Calculated properties

| crystal | space group | system | experiment | method | formation energy per atom [eV/atom] |
|---|---|---|---|---|---|
| ErNb2Fe9 | R-3m | - | - | r²SCAN | -0.03 |
| Fe14GaSi | P4/mmm | - | - | r²SCAN | -0.04 |
| cinnabar-type mercuric selenide | - | - | HgSe (cubic, F-43m): formation enthalpy -59 kJ/mol | r2SCAN+rVV10 | -0.25 |
| triclinic Tb8Cu3Te16 | P1, #1 | - | - | r2SCAN+rVV10 | -1.26 |
| PbMg3Ga8Sn4N16 | I-4m2 | no spin | - | r2SCANh | -0.37 |
| B20 cobalt monosilicide | - | - | formation enthalpy -0.49 eV per atom (give or take 0.021, at 298 K, by Knudsen effusion mass spectrometry) | GGA-PBEsol | -0.73 |
| monoclinic strontium manganese pyrophosphate | P21/c, #14 | - | - | r2SCAN+U | -2.80 |
| Cs4CaI6 | R-3c | - | - | r2SCAN+rVV10 | -1.82 |
| cubic Sr26ScO27 | Fm-3m, #225 | - | - | r2SCAN0 | -2.94 |
| CoScTe | F-43m | - | - | r2SCAN+rVV10 | -0.79 |
| rhombohedral Bi16Sc15MoO48 | R3, #146 | - | - | r²SCAN | -2.47 |
| tetragonal ScIn | P4/mmm, #123 | - | - | r²SCAN | -0.56 |
| LaSc3Se6 | P21/m | - | - | HSE | -2.00 |
| monoclinic WMn8Ni9Al18 | C2/m, #12 | - | - | r²SCAN | -0.47 |
| triclinic Ba7RhTi20O36 | P1, #1 | - | - | r2SCAN+U | -2.97 |
| Tl2SiSe3 | P-1 | - | - | r2SCAN+rVV10 | -0.55 |
| Fe2Ga2Se5 | C2/m | - | - | r2SCAN+rVV10 | -0.49 |
| orthorhombic RhBi3 | Pnma, #62 | - | - | r2SCAN+rVV10 | -0.13 |
| orthorhombic HgIn2Se3 | Pmma, #51 | - | - | r2SCAN+rVV10 | -0.41 |
| orthorhombic Pd12PbBi3 | Pmm2, #25 | - | - | r²SCAN | -0.25 |
| Ag32Sn7TcSe32 | Cm | - | - | r2SCAN+rVV10 | -0.18 |
| tetragonal Ta5GaB2 | I4/mcm, #140 | - | - | r²SCAN | -0.57 |
| NaCuSe2 | Pnnm | - | - | r²SCAN | -0.60 |
| Zr2N2S | P-3m1 | - | - | r2SCAN+rVV10 | -2.03 |
| G-type lanthanum disilicate | - | - | - | r²SCAN | -3.48 |
| triclinic Hf20Zr4C16Br | P1, #1 | NSP calculation | - | r²SCAN | -0.83 |
| orthorhombic TaRuSi | Ima2, #46 | - | - | r²SCAN | -0.68 |
| monoclinic RaBe(AsO4)F | Cc, #9 | - | - | r2SCAN+rVV10 | -2.68 |
| hexagonal Y166 | P6/mmm, #191 | - | - | r²SCAN | -0.19 |
| monoclinic NaAgCl4 | P21/c, #14 | - | - | r2SCAN+rVV10 | -1.02 |
| 2H-LiNbS2 | P63/mmc, #194 | - | - | r²SCAN | -1.50 |
| monoclinic Fe5Ge | C2/m, #12 | - | - | r²SCAN | -0.07 |